Within r²SCAN+rVV10, Pb₂PoS (space group R3̄m) is found to have an elastic shear modulus of 22 GPa and a Young modulus of 58 GPa.

The (110) surface of chalcopyrite ZnGeSb2 (space group I-42d) was studied in r²SCAN+rVV10, where its ionisation energy equals 4.8 eV.

AlIn₂ (space group P1̄) was studied in r2SCAN, where its calculated density equals 6.13 g/cm3, its cohesive energy equals 2.79 eV per atom and its electronic density of states at the Fermi level N(E_F) equals 0.40 per eV per atom.

Within r2SCAN, YNbO4 (space group I41/amd) is found to have a formation energy of -3.3 eV per atom.

Within r²SCAN+U+rVV10, CrVF7 (space group P-1) is found to have a calculated density of 3.70 g/cm3 and an energy above the convex hull of competing phases of 7 meV atom⁻¹.

AlO₄P (space group C2/m) was studied in r2SCAN, where its V/N equals 10 Å³ per atom. When AlO4P (P3121) is measured, the volume is 12.86 Å³/atom (diffraction).

Co₂GaLi (space group I4/mmm) was studied in r2SCAN, where its formation energy equals 0.0 eV per atom.

Within r2SCAN, La2HfO5 (space group P21/c) is found to have a magnetic moment per atom of 0.0 μB/atom.

Within r2SCAN, Be₇Cr₁₄Ni₈O₄₀Sn₂ (space group Pm) is found to have a calculated density of 5.14 g/cm3 and a cohesive energy of 5.41 eV per atom.

PdSb₃V₃ (space group C2/c) was studied in r²SCAN+rVV10, where its magnetic moment per atom equals 0.1 μB/atom.

Within r2SCAN, Dy2Mn3Si (space group R-3m) (remark: 4f moments left out) is found to have a magnetic moment per atom of 0.0 μB/atom.

Ca₃O₅Zn₂ (space group Pbam) was studied in r2SCAN, where its V/N equals 13 Å³ per atom.